First-principles data

Calculations on ordered In0.25Al0.75BO3 (No. 155) with HSE06 yield a calculated lowest direct bandgap of 4.96 eV. With HSE06, we obtain for Y2O2(O2) (No. 12) a calculated lowest direct bandgap of 4.31 eV. Calculations on NaAgBr2 (No. 123) with r²SCAN yield a calculated lowest direct bandgap of 3.25 eV. With HSE06, we obtain for RuAsP (Pmn21) a calculated lowest direct bandgap of 1.69 eV. Calculations on BeICl (No. 46) with r2SCAN+rVV10 yield a calculated lowest direct bandgap of 5.05 eV. With r2SCAN+rVV10, we obtain for Ge2SiH (No. 147) a calculated lowest direct bandgap of 0.67 eV. With HSE06, we obtain for LiAlTiO4 (No. 91) a calculated lowest direct bandgap of 4.74 eV. Calculations on NaLiH2 (R-3m) with HSE06 yield a calculated lowest direct bandgap of 5.22 eV. With r2SCAN+D4, we obtain for VO(OH)2 (Cmcm) a calculated lowest direct bandgap of 0.65 eV. With HSE06, we obtain for CsKSnF4 (No. 62) a calculated lowest direct bandgap of 2.50 eV. With HSE06, we obtain for Mg4ZnO5 (I4/mmm) a calculated lowest direct bandgap of 5.49 eV, a mass density of 4.30 g/cm3 and an energy relative to competing phases of 25 meV per atom. With HSE06, we obtain for BeTiO3 (R3c) a calculated lowest direct bandgap of 4.27 eV. In the lab, Ca3GeO (Imma) shows an optical gap of 0.8 eV (from a Tauc plot for a direct gap, at room temperature, by diffuse reflectance, on a pressed powder). With HSE06, we obtain for cubic antiperovskite Ca3GeO (No. 221) a calculated lowest direct bandgap of 0.48 eV. Calculations on Li2Zn2Se3 (No. 166) with HSE06+D3 yield a calculated lowest direct bandgap of 2.47 eV, a mass density of 4.61 g/cm3 and an energy relative to competing phases of 87 meV per atom. Calculations on BeB2C2 (No. 26) with HSE06 yield a calculated lowest direct bandgap of 1.91 eV. With r²SCAN, we obtain for BaRe2O8 (No. 146) a calculated lowest direct bandgap of 4.86 eV. Calculations on α-YSF with HSE06 yield a calculated lowest direct bandgap of 2.26 eV. Calculations on AgZnScS3 (No. 160) with PBEsol yield a calculated lowest direct bandgap of 1.38 eV. Calculations on Tl2MgZrS4 (No. 15) with r²SCAN yield a calculated lowest direct bandgap of 1.24 eV. Calculations on Ag2HgSI2 (No. 36) with HSE06 yield a calculated lowest direct bandgap of 2.44 eV. Calculations on LuAuO2 (No. 166) with r²SCAN yield a calculated lowest direct bandgap of 2.92 eV. With HSE06, we obtain for NaTaSeF4 (No. 9) a calculated lowest direct bandgap of 2.76 eV. Calculations on Na4BN2(N3) (P2/m) with HSE06 yield a calculated lowest direct bandgap of 3.18 eV. With HSE06+D3, we obtain for HgICl (I-4m2) a calculated lowest direct bandgap of 3.56 eV and a mass density of 5.88 g/cm3.